* HfTi2Nb2N5 in R3m, -1% uniaxial strain along [0001]: PBE mean lateral strain ε_lat 0.302 %
* zinc oxide, nanosheet: r2SCAN calculated VBM–CBM gap 1.14 eV
* rock-salt calcium sulfide in Fm-3m, cubic, biaxial ε_∥ = +0.75%, (001) plane: PBE static relative permittivity 12.6; vs measured: unstrained CaS (Fm-3m): static permittivity 9.3
* AlIn₃P₂Sb₂ in Amm2, orthorhombic: PBE calculated VBM–CBM gap 0.00 eV
* tellurium in Pm-3m, cubic: HSE06 calculated VBM–CBM gap 0.00 eV; vs measured: Te (P3121): band gap 0.33 eV
* Ag₅HgO₆Sb in P-31c, trigonal: PBE (remark: doubtful) enthalpy of formation -0.50 eV per atom
* C₄Hf₂NbTa in Cmmm, orthorhombic: PET-MAD-S 1.6 (machine-learned potential) energy difference ΔE with respect to the P2/m ordered configuration 14.51 meV atom⁻¹
* AuIrTi₆ in Pm-3, cubic: PBEsol enthalpy of formation -0.50 eV per atom